Computed values

Q: What does r2SCAN give for Co3 Sc1 Ti2 (space group P4/mmm, no. 123) (ISPIN = 1)?
A: The volume per atom is 14 Å³ per atom.

Task: estimate the PBEsol result for B1 Mn2 Pd1 (space group Cmcm, no. 63).
Answer: volume per atom 11 Å³ per atom

When Pb2O3 (P21/c) is measured, the volume is 15.28 Å³/atom (diffraction).
Task: estimate the r2SCAN+rVV10 result for Pb2O3 (dilead trioxide) (space group P21/c, no. 14).
Answer: volume per atom 15 Å³ per atom

Q: What does r2SCAN give for Ca1 Ir2 Zr2 (space group I4/mmm, no. 139)?
A: The volume per atom is 22 Å³ per atom.